{"compound": "ordered ZnS0.75Se0.25", "space_group": "P3m1", "method": "GGA-PBE", "V/N [A^3/atom]": 21.1}
{"compound": "iron monoselenide", "space_group": "P6_3/mmc", "system": "-1.5% uniaxial deformation along [1-100]", "method": "CHGNet 0.3.0 (machine-learned potential)", "V/N [A^3/atom]": 15.9, "lab value": "unstrained FeSe (P63/mmc): volume 17.06 Å³/atom (diffraction)"}
{"compound": "L10 NiZn", "system": "(001) biaxial strain, ε = +1%", "method": "GGA-PBE", "V/N [A^3/atom]": 12.1, "lab value": "unstrained NiZn (P4/mmm): volume 12.19 Å³/atom (diffraction)"}
{"compound": "PdNi2", "space_group": "Immm", "system": "+2% biaxial strain in the (010) plane", "method": "SevenNet-l3i5 (machine-learned potential)", "V/N [A^3/atom]": 12.6}
{"compound": "LuYOsCu", "space_group": "F-43m", "method": "GGA-PBE", "V/N [A^3/atom]": 19.7}
{"compound": "GdNi2Ga10", "space_group": "Cmcm", "method": "PBE+U", "V/N [A^3/atom]": 16.8}
{"compound": "lead monoselenide", "space_group": "Cmcm", "method": "LDA", "V/N [A^3/atom]": 26.6, "lab value": "PbSe (Fm-3m): volume 28.67 Å³/atom (298 K, diffraction)"}
{"compound": "ZrTaTi2Si4", "space_group": "Cmmm", "method": "PET-OMat-S (machine-learned potential)", "V/N [A^3/atom]": 16.0}
{"compound": "Sc2Ni2SnSe", "space_group": "R3m", "method": "GGA-PBEsol", "V/N [A^3/atom]": 17.5}
{"compound": "ordered Mg0.5Zn0.5O", "space_group": "R-3m", "system": "(0001) biaxial strain, ε = -3%", "method": "MACE-MPA-0 (machine-learned potential)", "V/N [A^3/atom]": 9.5}
{"compound": "orthorhombic stannous selenide", "space_group": "Pnma", "method": "rVV10", "V/N [A^3/atom]": 28.8, "lab value": "SnSe (Fm-3m): volume 27.27 Å³/atom (diffraction)"}
{"compound": "Al2NP", "space_group": "R3m", "method": "r²SCAN+D3(BJ)", "V/N [A^3/atom]": 14.8}
{"compound": "polar orthorhombic hafnium(IV) oxide", "space_group": "Pca2_1", "method": "PET-OMAD-S (machine-learned potential)", "V/N [A^3/atom]": 10.9, "lab value": "HfO2 (P21/c): volume 11.53 Å³/atom (diffraction)"}
{"compound": "GaY3N4", "space_group": "P3m1", "method": "r²SCAN", "V/N [A^3/atom]": 16.4}
{"compound": "CaC2-type lutetium dicarbide", "method": "GGA-PBEsol", "V/N [A^3/atom]": 12.4}
{"compound": "ruthenium(IV) sulfide", "space_group": "P6_3/mmc", "method": "LDA", "V/N [A^3/atom]": 16.5, "lab value": "RuS2 (Pa-3): volume 14.72 Å³/atom (diffraction)"}
{"compound": "γ-CuTi-type ZrAg", "method": "PET-MAD-S 1.6 (machine-learned potential)", "V/N [A^3/atom]": 20.1, "lab value": "volume 19.85 Å³/atom (diffraction)"}
{"compound": "AgGaSeS", "space_group": "I2_12_12_1", "method": "r²SCAN", "V/N [A^3/atom]": 23.1}
{"compound": "In2YAlN4", "space_group": "Cm", "method": "LAK", "V/N [A^3/atom]": 15.2}
{"compound": "ordered Na0.25Li1.75O", "space_group": "Cm", "system": "(010) biaxial strain, ε = +1%", "method": "GGA-PBE", "V/N [A^3/atom]": 9.6}
{"compound": "ordered SnSe0.75S1.25", "space_group": "Cm", "method": "PBEsol+D3(BJ)-ATM", "V/N [A^3/atom]": 22.4}
{"compound": "ZrVMnOs", "space_group": "F-43m", "method": "GGA-PBE", "V/N [A^3/atom]": 14.9}
{"compound": "2H-CuGaO2", "space_group": "P63/mmc", "system": "+1% biaxial strain in the (0001) plane", "method": "r²SCAN+D3(BJ)", "V/N [A^3/atom]": 10.9, "lab value": "unstrained CuGaO2 (R-3m): volume 11.32 Å³/atom (diffraction)"}
{"compound": "Li3Cd", "space_group": "Fm-3m", "method": "MACE-MPA-0 (machine-learned potential)", "V/N [A^3/atom]": 18.7}
{"compound": "γ-titanium monoaluminide", "space_group": "P4/mmm", "method": "EAM (force field)", "V/N [A^3/atom]": 17.4}
{"compound": "Sr2HfSnO6", "space_group": "Fm-3m", "method": "GGA-PBEsol", "V/N [A^3/atom]": 13.6}
{"compound": "LiSbO2", "space_group": "P3m1", "system": "under 4 GPa pressure", "method": "PBE+D3(BJ)", "V/N [A^3/atom]": 13.9}
{"compound": "TaNb2C3", "space_group": "P2/m", "method": "r²SCAN", "V/N [A^3/atom]": 11.2}
{"compound": "ordered Ta0.5Nb0.5N", "space_group": "P-6m2", "method": "PET-OMat-S (machine-learned potential)", "V/N [A^3/atom]": 11.0}
{"compound": "HfNiSi2", "space_group": "Pmn2_1", "method": "GGA-PBEsol", "V/N [A^3/atom]": 13.8}
{"compound": "YCuCoP2", "space_group": "I-4m2", "system": "-4.5% uniaxial deformation along [001]", "method": "CHGNet 0.3.0 (machine-learned potential)", "V/N [A^3/atom]": 14.4}
{"compound": "LuCu2InO4", "space_group": "P-3m1", "method": "GGA-PBE", "remark": "doubtful", "V/N [A^3/atom]": 14.6}